Computed values

Within DFT (LDA), Sr3BeN2O (P4/mmm) (remark: doubtful: it includes the strain energy of another functional's geometry) is found to have a formation energy of -1.60 eV per atom.

LiFeO2 (P2/c) was studied in PBEsol+DMFT, where its largest lasting moment of a d shell in the paramagnet equals 4.678 μB and its largest instantaneous moment of a d shell equals 4.707 μB.

Within DFT-PBEsol, Hf2SnSb3 (P-4m2) (+1.5% biaxial strain in the (100) plane) (remark: without LO-TO splitting) is found to have a highest zone-center phonon frequency of 202 cm⁻¹.

Within DFT-r2SCAN, SbAlF6 (R-3) (on the lattice of IrAlF6) is found to have a lowest optical phonon at the zone centre (negative if imaginary) of 103.2 cm⁻¹.

SrTaP2O8 (C2/m) was studied in DFT-r2SCAN (remark: without LO-TO splitting), where its highest zone-center phonon frequency equals 1202 cm⁻¹.

Within DFT-HSE06, TaMoCN (Pmn2_1) (remark: doubtful: it includes the strain energy of another functional's geometry) is found to have a formation energy of -0.51 eV per atom.

Within DFT-r2SCAN, ordered CdBeSe0.5Te1.5 (P3m1) is found to have a formation energy of -0.44 eV per atom.

Ba2SrMg (F-43m) was studied in MACE-MPA-0 (machine-learned potential), where its formation energy equals 0.07 eV per atom.

KTl2TaSe4 (I-42m) was studied in r2SCAN+D3(BJ), where its mean electronic relative permittivity equals 6.091, its long-wavelength refractive index (mean over directions) equals 2.468 and its birefringence (extraordinary less ordinary index) equals -0.307.

Within vdW-DF3-opt2, ordered Cs1.5Rb0.5PdTe0.5Se1.5 (P1) is found to have a formation energy of -0.90 eV per atom.

Within DFT-HSE06, SrNbO2 (R-3m) is found to have a formation energy of -1.93 eV per atom.

LiGaGe (F-43m) was studied in DFT-r2SCAN, where its volume equals 17.6 Å³ per atom. In the lab, LiGaGe (P63mc) shows a volume of 17.07 Å³/atom (diffraction).

In2TeSe (R3m) was studied in MACE-MPA-0+D3(BJ) (machine-learned potential), where its lowest optical phonon at the zone centre (negative if imaginary) equals 37.02 cm⁻¹.

Within DFT-r2SCAN, In2GaN3 (P-3m1) (+1.5% uniaxial strain along [0001]) (remark: without LO-TO splitting) is found to have a highest zone-center phonon frequency of 576 cm⁻¹.

Sr2LaTaSe6 (R-3) was studied in DFT-r2SCAN, where its volume equals 30.1 Å³ per atom.

Within GFN1-xTB (tight binding), In5NP2As2 (R3m) (remark: without LO-TO splitting) is found to have a highest zone-center phonon frequency of 444 cm⁻¹.

Within DFT-PBEsol, δ′-NbN (P6_3/mmc) (+0.8% uniaxial strain along [0001]) is found to have a volume of 10.5 Å³ per atom. Experiment gives unstrained NbN (P63/mmc) a volume of 10.55 Å³/atom (diffraction).

Mg3N2 (P6_3/mmc) (+2% biaxial strain in the (0001) plane) was studied in PET-MAD-S 1.6 (machine-learned potential), where its energy relative to the unstrained cell equals 8.981 meV/atom and its mean in-plane stress, positive in tension equals 5.525 GPa.

Within PET-OMat-S+D3(BJ) (machine-learned potential), V2O5 (P-1) is found to have a lowest optical phonon at the zone centre (negative if imaginary) of 73.49 cm⁻¹.

Within DFT-r2SCAN, InSbF6 (C2/m) (+0.75% shear strain between [100] and [010]) is found to have a shear stress of 0.052 GPa.

Within DFT-HSE06, Ga3BiSeTe5 (Cm) (on the lattice of BiSb3SeTe5) is found to have a calculated band gap of 0.35 eV.

AuSiAs (R3m) was studied in DFT-PBEsol (remark: without LO-TO splitting), where its highest zone-center phonon frequency equals 486 cm⁻¹.

YZrSb (I4/mmm) was studied in HSE12s, where its calculated band gap equals 0.00 eV.

Within DFT-r2SCAN, Ag4TeS7 (P1) (+3.6% biaxial strain in the (001) plane) (remark: without LO-TO splitting) is found to have a highest zone-center phonon frequency of 432 cm⁻¹.

Ag2PS3 (Imm2) was studied in DFT-HSE06, where its density of states within about 0.2 eV of the Fermi level equals 0.060 states/eV per atom.

PdNi2Al (P4/mmm) (at 7.5 GPa) was studied in PET-OMat-S (machine-learned potential), where its volume equals 12.0 Å³ per atom.

Within r2SCAN0, MgCd2Zn2S5 (R3m) is found to have a calculated band gap of 3.69 eV.

Within DFT-r2SCAN, PtIrCu2 (Fm-3m) (on the lattice of PtAgCu2) is found to have a calculated band gap of 0.00 eV.

Within DFT-r2SCAN, CdPtSn2O6 (Cmmm) (+1.5% uniaxial strain along [001], other dimensions held) is found to have a calculated band gap of 0.00 eV.

MoZn4 (Im-3m) was studied in DFT-PBEsol, where its density of states within about 0.2 eV of the Fermi level equals 0.677 states/eV per atom, its spin polarisation near the Fermi level equals -33.40 %, its shear modulus (Hill average) equals 17.81 GPa, its Young's modulus (Hill average) equals 48.99 GPa, its elastic constant C11 equals 71.33 GPa and its elastic constant C12 equals 62.80 GPa.

MgZn2O3 (I4/mmm) (at 6 GPa) was studied in WC, where its calculated smallest direct gap equals 2.905 eV. When MgZn2O3 (alloy, P63mc) is measured, the band gap is 3.99 eV (film, optical transmission).

ordered ZnGe0.5Si0.5N2 (I-42m) was studied in PET-OMat-S (machine-learned potential), where its formation energy equals -0.48 eV per atom.